crystal, symmetry, case, experiment, functional, remark, calculated band gap [eV]
orthorhombic BiCa2KO5, "Immm, no. 71", -, -, DFT-HSE06, doubtful: two programs disagree under PBEsol, 3.0
Hf2S, P63/mmc, +2.25% shear strain between [0001] and [11-20], -, DFT-HSE06, -, 0.0
tetragonal Ir5Ta4As5, "I-4, no. 82", -, -, DFT-PBEsol, -, 0.5
tetragonal Ga2AgSc2, "P4/mbm, no. 127", -, -, HISS, -, 0.0
monoclinic CrSbS2, "C2/m, no. 12", -, -, HSE12s, -, 0.0
CsUZrTe5, Pmma, +2.25% shear strain between [001] and [010], -, HISS, -, 0.0
tetragonal Al2BiLaO6, "P4/mmm, no. 123", -, -, DD-r²SCANH, -, 4.7
tetragonal CuRu2Hf, "P4/mmm, no. 123", at 4 GPa, -, DFT-HSE06, -, 0.0
BaRhIrSi2, I-4m2, -, -, SCAN, -, 0.0
rhombohedral Al10MgO16, "R3m, no. 160", -, -, PBE0, -, 7.4
Y2CoAgO6, R-3, -, -, GW (G₀W₀@r²SCAN), doubtful, 0.2
monoclinic MnCdTe2, "Cm, no. 8", -, "MnCdTe2 (alloy, F-43m): band gap = 2.1 eV (293 K, optical absorption edge)", DFT-HSE06, -, 2.1